{"compound": "NaLiZnTe₂", "space_group": "P3m1", "system": "(11-20) surface, 11.0 Å thick", "method": "LDA", "electron affinity [eV]": 3.6}
{"compound": "Cu2GeSe3", "space_group": "Cmc21", "method": "GGA-PBEsol", "E_form [eV/atom]": -0.2, "measured": "Cu2GeSe3 (Cc): formation enthalpy -173.9 kJ/mol (powder, 298 K, EMF with a solid Cu+ electrolyte)"}
{"compound": "CuRuBr₆", "space_group": "C2/m", "method": "HSE06+D3(BJ)", "magnetic moment per atom [μB/atom]": 0.4}
{"compound": "Ag₂BiO₃", "space_group": "Pnn2", "system": "oxygen-site bromine (Br(O)) (site 1 of 3), 1-in-12 replacement", "method": "OFR2", "net μ_spin per cell [μB]": 1.001, "largest single-site spin moment (m_max) [μB]": 0.145}